DFT results

C (R-3m), sheet, 3 layers
functional: LDA
remark: doubtful
WF: 4.62 eV
expt.: C (P63/mmc): work function 4.8 eV (film, 7 layers, Kelvin probe force microscopy in ultra-high vacuum)

Al2PAs (P3m1), (11-20) surface, 5.9 Å film
functional: HSE06@PBE
calculated electronic band gap: 1.80 eV

AlGaAg2O4 (P-3m1), germanium at the gallium position, 1 in 4
functional: PBEsol
energy of substitution: 1.25 eV

rock-salt RbBr
functional: PBEsol
calculated width of the largest electronic gap close to E_F: 4.229 eV
calculated E_gap (HOMO-LUMO): 4.229 eV
expt.: band gap 7.51 eV (NaCl structure)

Al3GaAsSb3(11-20) (R3m), 10.8 Å film
functional: LDA
electron affinity: 4.33 eV

Cd6Hg2MgZnTe10 (Pm)
functional: PET-MAD-S 1.6 (machine-learned potential)
shear modulus (VRH average): 12.42 GPa
polycrystalline Young's modulus (Hill): 33.65 GPa
highest Gamma-point phonon wavenumber of the calculated cell: 257.5 1/cm
mixing enthalpy with respect to R3m Cd3HgZnTe5 and R3m Cd3HgMgTe5: -0.448 meV per atom

rutile-type ZrO2, nitrogen at the oxygen position, 1 in 16
functional: PBEsol
total spin moment per cell: 1 μB
highest spin moment of any atom: 0.586 μB

Fe9In2GeC3 (P-3m1)
functional: PBEsol
E_form: -0.04 eV/atom

α-GeTe (R3m), (11-20) surface, 22.9 Å film
functional: PBEsol
surface energy σ: 0.38 J m⁻²

Ge3Si7 (P1)
functional: PBE
calculated width of the largest electronic gap close to E_F: 0.546 eV
calculated E_gap (HOMO-LUMO): 0.546 eV
expt.: Si0.70Ge0.30 (alloy, amorphous): optical gap 1.5 eV (film, hydrogenated (a-Si1-xGex:H))

B2SbP (P-4m2)
functional: PET-MAD-S 1.6+D3(BJ) (machine-learned potential)
volume per atom: 14.4 Å³ per atom

WMoO6 (Amm2), sheet, 1 layer
functional: LDA
remark: doubtful: the gap is so narrow that the bands may be crossed or inverted
calculated electronic band gap: 0.03 eV

ScSb3SeTe5 (Cm)
functional: GLLB-SC
calculated electronic band gap: 0.73 eV

GaAl2In3N6 (P31m)
functional: PBE
electron band mass: 0.13 m0

VMoS4 (P-6m2), iron at the vanadium position, 1 in 4
functional: PBE+D3(BJ)
remark: doubtful
total spin moment per cell: 0.000 μB

Gd2O2Se (P-3m1)
functional: r2SCAN
highest spin moment of any atom: 6.854 μB

CdRb2I2Cl2 (I4/mmm)
functional: MS2
calculated electronic band gap: 2.78 eV

BiSb3Te6 (Cm), atomically thin sheet, 1 layer
functional: PBE+D3(BJ)
energy of cleavage: 0.46 J m⁻²

tetrataenite (FeNi), (110) surface plane, 3.5 Å film
functional: PBEsol
N(E) within ~0.2 eV of E_F: 0.988 states/eV per atom
spin polarization P close to the Fermi level: -63.74 %
highest spin moment of any atom: 2.839 μB

GeSn5N8 (Pm)
functional: PBE
D_calc: 5.685 g/cm³
average nearest-neighbor distance ⟨d_NN⟩: 1.998 Å
unit-cell edge length a: 8.703 Å
b-axis length: 3.409 Å
lattice parameter c: 8.803 Å
lattice angle β of the conventional cell: 119.5 degrees

paraelectric SbSI, neutral missing antimony atom, 24-atom cell, from the pure elements
functional: r2SCAN+D3(BJ)
formation energy: 2.75 eV

CrSi2 (P6422)
functional: HSEsol
calculated width of the largest electronic gap close to E_F: 1.364 eV
calculated E_gap (HOMO-LUMO): 1.364 eV
expt.: band gap 0.35 eV (C40, single crystal)

MoW(010) (Cmmm), 6.7 Å film
functional: PBE+rVV10L
WF: 4.90 eV

Mg3SSeTe (Imm2), Br substituting for S, 1 in 5
functional: RPBE
remark: doubtful: it includes the strain energy of another functional's geometry
energy of substitution: 1.74 eV

Cu3Au-type InNi3(111), 6.5 Å film
functional: PET-OMat-S (machine-learned potential)
surface energy σ: 1.31 J m⁻²

HgCo2Ti(110) (Fm-3m), 6.4 Å film
functional: PBE
surface energy σ: 1.56 J m⁻²

Al2CuIr(110) (Cmme), 10.8 Å film
functional: PBE+rVV10L
N(E) within ~0.2 eV of E_F: 0.317 states/eV per atom

In4Au (I4/mmm), neutral missing indium atom (12-fold site), 25-atom cell
functional: optB88-vdW
N(E) within ~0.4 eV of E_F: 0.432 states/eV per atom

Ge3Si5 (Pm), carbon at the germanium position (site 2 of 3), 1 in 12
functional: r2SCAN
unit-cell edge length a: 6.658 Å
b-axis length: 3.855 Å
lattice parameter c: 6.655 Å
average of the 4 shortest interatomic distances from the doping site: 2.033 Å
per-atom volume change ΔV/V_0: -4.070 %

wurtzite SiGe (P63mc), arsenic at the germanium position, 1 in 18
functional: r2SCAN
energy of substitution: 0.64 eV

In (I4/mmm), (001) surface, 6.8 Å film
functional: LDA
WF: 4.36 eV
expt.: In (tetragonal, In type, I4/mmm): work function 4.08 eV

GeTiO3 (R-3)
functional: SevenNet-0 (machine-learned potential)
E_form: -2.32 eV/atom